Computed values

At the DFT-PBE level, CrBS3 in No. 148 shows a formation energy of -0.54 eV/atom.
At the DFT-r2SCAN level, Y2CoRu3Si4 in No. 115 shows a magnetic moment of 0.00 μB/atom.
At the r2SCAN+rVV10 level, cadmium metaniobate in No. 12 shows a formation energy of -2.62 eV/atom.
At the r2SCAN+rVV10 level, Cs3Zn2F7 in No. 139 shows a volume of 16.8 Å³/atom.
According to DFT-r2SCAN, LiEuSb in No. 194 has a volume of 26.4 Å³/atom.
According to DFT-HSE06, VTeI in No. 216 has a theoretical band gap of 0.95 eV.
According to r2SCAN+U+rVV10, MnNbCl6 in No. 10 has a density of 3.06 g/cm³ and an energy above competing phases of 46 meV/atom.
At the DD-r2SCANH with spin-orbit coupling level, elpasolite Rb2KCoF6 shows an excess of the least direct gap over the band gap by DD-r2SCANH of 0.00 eV.
Measurements on SrMoO3 (cubic perovskite, Pm-3m) find a density of 6.127 g/cm³ (theoretical density). According to DFT-PBE, SrMoO3 in Pm-3m has a density of 6.03 g/cm³, an energy above competing phases of 42 meV/atom, a cohesive energy of 5.84 eV/atom and a states at Fermi level of 0.37 per eV per atom.
At the DFT-r2SCAN level, Cr2TaWO8 in Imm2 shows a volume of 10.7 Å³/atom.
When LaAgSb2 (P4/nmm) is measured, the band gap is 0 eV (a metal, no gap). At the DFT-HSE06 level, LaAgSb2 in No. 129 shows a theoretical band gap of 0.00 eV.
According to DFT-PBE, Gd3ScO6 in No. 148 has a formation energy of -3.49 eV/atom.